Simulation summary

Compound	Symmetry	System	Theory	Result	experimental value
LaHCl2	R3m	-	HSE06+D3	lattice parameter a 4.030 angstrom; c 19.75 angstrom; density ρ 3.780 g/cc; mean distance to the closest neighbouring atom 2.623 angstrom	-
hexagonal Sc3ZnAl3Ge2	P-62m	-	r2SCAN	lattice parameter a 6.808 angstrom; c 3.937 angstrom; density ρ 4.481 g/cc; mean distance to the closest neighbouring atom 2.636 angstrom	-
tetragonal GaGe2Sb	I-42d	at p = 4.5 GPa	r2SCAN	lattice parameter a 5.788 angstrom; c 11.63 angstrom; density ρ 5.742 g/cc; mean distance to the closest neighbouring atom 2.464 angstrom; min. Sb–1NN distance 2.615 angstrom; longest Sb bond length in the first coordination shell 2.615 angstrom	-
orthorhombic Ca2Mg2Au4AlGa	C222	(010) biaxial strain, ε = -3%	r2SCAN	lattice parameter a 5.745 angstrom; b-axis length 12.43 angstrom; c 5.744 angstrom; density ρ 8.206 g/cc; mean distance to the closest neighbouring atom 2.743 angstrom; min. Al–1NN distance 2.620 angstrom	-
trigonal YAlN2	P3m1	uniaxial [1-100] strain of +3%	r2SCAN	lattice parameter a 3.537 angstrom; c 5.415 angstrom; density ρ 4.149 g/cc; mean distance to the closest neighbouring atom 1.976 angstrom; min. Al–1NN distance 1.848 angstrom; longest Al bond length in the first coordination shell 2.132 angstrom	-
rhombohedral HgHfCl6	R-3	uniaxial [0001] strain of +4.5%	r2SCAN	lattice parameter a 6.282 angstrom; c 18.32 angstrom; density ρ 4.709 g/cc; mean distance to the closest neighbouring atom 2.493 angstrom; min. Cl–1NN distance 2.463 angstrom; longest Cl bond length in the first coordination shell 2.703 angstrom	-
rhombohedral ScZn3GaO6	R3m	-	r2SCAN	lattice parameter a 3.256 angstrom; c 41.27 angstrom; density ρ 5.348 g/cc; mean distance to the closest neighbouring atom 1.965 angstrom	-
tetragonal HfAg2	P4/nmm	at p = 7.5 GPa	r2SCAN	lattice parameter a 3.101 angstrom; c 11.13 angstrom; density ρ 12.23 g/cc; mean distance to the closest neighbouring atom 2.839 angstrom; min. Ag–1NN distance 2.789 angstrom; longest Ag bond length in the first coordination shell 3.451 angstrom	-
tetragonal Sn3Si7	I-4m2	at p = 1 GPa	r2SCAN	lattice parameter a 4.042 angstrom; c 29.02 angstrom; density ρ 3.871 g/cc; mean distance to the closest neighbouring atom 2.460 angstrom; min. Sn–1NN distance 2.551 angstrom; longest Sn bond length in the first coordination shell 2.729 angstrom	-
monoclinic CdZn2SeTe2	P2	uniaxial [010] strain of -1.2%	HSE06	lattice parameter a 4.191 angstrom; b-axis length 9.639 angstrom; c 4.339 angstrom; density ρ 6.179 g/cc; mean distance to the closest neighbouring atom 2.632 angstrom; min. Te–1NN distance 2.659 angstrom	-
tetragonal B3As2Sb	I-4m2	at p = 2.5 GPa	r2SCAN	lattice parameter a 3.472 angstrom; c 14.79 angstrom; density ρ 5.665 g/cc; mean distance to the closest neighbouring atom 2.107 angstrom; min. B–1NN distance 2.084 angstrom; longest B bond length in the first coordination shell 2.213 angstrom	-
double perovskite Ba2ScNbO6	Fm-3m	-	HSE06	lattice parameter a 8.213 angstrom; density ρ 6.096 g/cc; mean distance to the closest neighbouring atom 2.185 angstrom	a = 8.234 Å (X-ray powder diffraction)
monoclinic AgGeSeS2	C2/m	(001) biaxial strain, ε = -1.5%	r²SCAN+D3(BJ)	lattice parameter a 12.93 angstrom; b-axis length 3.488 angstrom; c 10.08 angstrom; density ρ 4.736 g/cc; mean distance to the closest neighbouring atom 2.304 angstrom; min. Ag–1NN distance 2.499 angstrom	-
gamma′-GaSe	R-3m	-	HSE06+D3	lattice parameter a 3.771 angstrom; c 24.47 angstrom; density ρ 4.917 g/cc; mean distance to the closest neighbouring atom 2.451 angstrom; min. Ga–1NN distance 2.442 angstrom; longest Ga bond length in the first coordination shell 2.460 angstrom	GaSe (hexagonal, P63/mmc): density = 5.03 g/cm³
trigonal RbScS2O8	P-3m1	-	r2SCAN	lattice parameter a 5.261 angstrom; c 7.982 angstrom; density ρ 2.799 g/cc; mean distance to the closest neighbouring atom 1.657 angstrom	-
Ti4WRu3	P4/mmm	-	r2SCAN	lattice parameter a 3.077 angstrom; c 12.50 angstrom; density ρ 9.522 g/cc; mean distance to the closest neighbouring atom 2.667 angstrom	-
RbYS2	R-3m	at 0.5 GPa	PBEsol	lattice parameter a 4.005 angstrom; c 22.59 angstrom; density ρ 3.786 g/cc; mean distance to the closest neighbouring atom 2.868 angstrom; min. S–1NN distance 2.737 angstrom; longest S bond length in the first coordination shell 2.737 angstrom	RbYS2 (R-3m) at ambient pressure: a = 4.044 Å (X-ray diffraction)
Ta4NiCo	I422	+0.5% uniaxial strain along [001]	r2SCAN	lattice parameter a 6.126 angstrom; c 4.927 angstrom; density ρ 15.11 g/cc; mean distance to the closest neighbouring atom 2.561 angstrom; min. Co–1NN distance 2.464 angstrom; longest Co bond length in the first coordination shell 2.610 angstrom	-
alpha-tin(II) sulfide	-	-	HSE06	lattice parameter a 11.39 angstrom; b-axis length 3.965 angstrom; c 4.485 angstrom; density ρ 4.942 g/cc; mean distance to the closest neighbouring atom 2.623 angstrom; min. S–1NN distance 2.623 angstrom	a = 11.188, b = 3.977, c = 4.318 Å (295 K, powder XRD, on the paper's own axes), density = 5.2 g/cm³ (herzenbergite, from X-ray cell)
orthorhombic SnGe4	Imma	(100) biaxial strain, ε = +1.2%	r2SCAN	lattice parameter a 4.115 angstrom; b-axis length 4.194 angstrom; c 29.70 angstrom; density ρ 5.302 g/cc; mean distance to the closest neighbouring atom 2.525 angstrom; min. Sn–1NN distance 2.628 angstrom	-
trigonal Ca2Al2Se5	P-3m1	-	HSE06+D3	lattice parameter a 4.007 angstrom; c 16.84 angstrom; density ρ 3.751 g/cc; mean distance to the closest neighbouring atom 2.526 angstrom	-
V5Al	Cmmm	-	r2SCAN	lattice parameter a 4.320 angstrom; b-axis length 12.37 angstrom; c 3.048 angstrom; density ρ 5.744 g/cc; mean distance to the closest neighbouring atom 2.515 angstrom; min. Al–1NN distance 2.643 angstrom	-
tetragonal CsCuPo	P4/nmm	-	r2SCAN	lattice parameter a 4.937 angstrom; c 8.539 angstrom; density ρ 6.470 g/cc; mean distance to the closest neighbouring atom 3.136 angstrom; average distance from Cu to its 4 nearest neighbors 2.827 angstrom	-
tetragonal RhCo2Al3	P4/mmm	-	r2SCAN	lattice parameter a 2.896 angstrom; c 8.576 angstrom; density ρ 6.967 g/cc; mean distance to the closest neighbouring atom 2.480 angstrom; average distance from Rh to its 14 nearest neighbors 2.705 angstrom	-